Within GGA-PBEsol, tetragonal molybdenum boron carbide (space group #119) (+2% biaxial strain in the (001) plane) is found to have an ε_⊥ (normal to the (001) plane) of -1.832 %.

hexagonal copper gallium disulfide (space group #194) was studied in DFT-LDA, where its bulk elastic modulus equals 83 GPa. Experimentally, CuGaS2 (gallite, I-42d) has a bulk modulus of 96 GPa (isothermal, static compression).

Al3As2Sb (space group P3m1) was studied in GW (G₀W₀@LDA), where its calculated min. direct gap equals 1.190 eV.

Within GGA-PBEsol, K2GeF6 (space group P-3m1) (-0.75% uniaxial strain along [0001]) is found to have a lowest zone-center optical phonon frequency (negative if imaginary) of 73.99 cm⁻¹, a direction-averaged optical dielectric constant of 2.108, a n_avg (long-wavelength limit, mean over directions) of 1.452 and a birefringence Δn (n_e − n_o) of -0.015. When unstrained K2GeF6 (P-3m1) is measured, the refractive index is 1.383 (single crystal, at 589 nm, in the basal plane).

hexagonal tantalum mononitride (space group #194) was studied in GGA-PBE, where its mass per unit volume equals 15.04 g/cm^3, its average nearest-neighbour interatomic distance equals 2.219 angstrom, its a-axis lattice constant equals 2.969 angstrom, its unit-cell parameter c equals 5.636 angstrom and its mean Ta-site bond distance (CN = 6) equals 2.219 angstrom. In the lab, it shows a = 3.048, c = 4.918 Å (diffraction). In the lab, TaN (hexagonal) shows a density of 14.36 g/cm³ (X-ray density).

trigonal W₂S₃Se (space group #156) was studied in PBE+D3(BJ), where its lowest zone-center optical phonon frequency (negative if imaginary) equals 29.08 cm⁻¹, its direction-averaged optical dielectric constant equals 12.07 and its n_avg (long-wavelength limit, mean over directions) equals 3.474.

Al2B4N3P3 (space group Cm) (-1% biaxial strain in the (001) plane) was studied in DFT-LDA, where its calculated band gap equals 0.00 eV.

Within rev-vdW-DF2, orthorhombic SrPbPI (space group #25) (remark: without LO-TO splitting) is found to have a top zone-centre optical mode of 267 cm⁻¹.

tetragonal tantalum germanide Ta₅Ge₃ (space group #140) was studied in GGA-PBE, where its average volume per atom equals 16.8 Å^3/atom.

Within MACE-MPA-0 (machine-learned potential), orthorhombic rubidium mercury selenide RbHgSe (space group #63) is found to have an average volume per atom of 37.0 Å^3/atom.

Within optB88-vdW, monoclinic tantalum(IV) telluride (space group #12) is found to have an E_f of -0.32 eV per atom.

trigonal tin(IV) nitride (space group #159) was studied in r²SCAN (remark: without LO-TO splitting), where its top zone-centre optical mode equals 772 cm⁻¹.